Experimentally, TaTe4 (P4cc) has a volume of 28.89 Å³/atom (diffraction). According to PBE, TaTe4 in P4/mcc has an average volume per atom of 30.2 Å³ per atom.
At the r2SCAN level, Al2GaAs3 in Imm2 shows an average volume per atom of 22.8 Å³ per atom.
At the PBEsol level, CoNiAsP in Pmm2 shows an average volume per atom of 12.8 Å³ per atom.
According to BLYP+D3, ordered CsMgBr1.5I1.5 in P-6m2 has an average volume per atom of 39.7 Å³ per atom.
When Sb2S3 (Pnma) is measured, the volume is 24.38 Å³/atom (293 K, diffraction). According to rev-vdW-DF2, Sb2S3 in R-3m has an average volume per atom of 24.3 Å³ per atom.
As measured, Cu2SnS3 (Cc) has a volume of 20.06 Å³/atom (293 K, diffraction). According to PET-OMat-S (machine-learned potential), monoclinic Cu2SnS3 has an average volume per atom of 20.4 Å³ per atom.
According to r2SCAN+D3(BJ), ordered BeI0.5Br1.5 in Cm has an average volume per atom of 29.0 Å³ per atom.
At the PBE level, MgZn2Te3 in P3m1 shows an average volume per atom of 31.1 Å³ per atom.
At the r2SCAN level, Sn3CGe2 in P3m1 shows an average volume per atom of 24.4 Å³ per atom.
According to PET-MAD-S 1.6 (machine-learned potential), AuInTe2 in P3m1 has an average volume per atom of 33.9 Å³ per atom.
According to PET-OMAD-S (machine-learned potential), ordered Hf0.5Ti0.5O2 in Pmc2_1 has an average volume per atom of 18.3 Å³ per atom.
According to Stillinger-Weber (force field), ordered Cd0.5Zn0.5Se0.5Te0.5 in R3m has an average volume per atom of 28.1 Å³ per atom.
Experiment gives MgGeO3 (C2/c) a volume of 10.88 Å³/atom (293 K, diffraction). At the MACE-MPA-0 (machine-learned potential) level, MgGeO3 in Cm shows an average volume per atom of 11.3 Å³ per atom.
At the PBEsol level, ordered Hf0.5Ti0.5Si in Pmc2_1 shows an average volume per atom of 15.7 Å³ per atom.
According to PET-OMAD-S (machine-learned potential), monoclinic Cu2GeS3 in Cc has an average volume per atom of 17.9 Å³ per atom.
Experiment gives WP (Pnma) a volume of 14.39 Å³/atom (diffraction). At the PET-MAD-S 1.6 (machine-learned potential) level, WP in P-6m2 shows an average volume per atom of 14.5 Å³ per atom.
According to LDA, In2GaAs3 in Cm has an average volume per atom of 25.8 Å³ per atom.
According to LDA, ordered PbSe0.75S0.25 in Pm-3m has an average volume per atom of 26.4 Å³ per atom.
At the r2SCAN level, Ga4Sb3Bi in Pmm2 shows an average volume per atom of 29.6 Å³ per atom.
When GaTe (C2/m) is measured, the volume is 29.94 Å³/atom (diffraction). At the PBE+D3(BJ) level, hexagonal GaTe shows an average volume per atom of 29.9 Å³ per atom.
According to PBEsol, Nb2Mo3 in I4/mmm has an average volume per atom of 16.1 Å³ per atom.
As measured, NiSb2 (Pnnm) has a volume of 19.00 Å³/atom (diffraction). At the LDA level, NiSb2 in Pnnm shows an average volume per atom of 20.3 Å³ per atom.
At the PBE+D3(BJ) level, ordered Hf0.75Ti0.25S2 in P-3m1 shows an average volume per atom of 20.7 Å³ per atom.
At the PBEsol level, LuScGa2O6 in P-3m1 shows an average volume per atom of 11.3 Å³ per atom.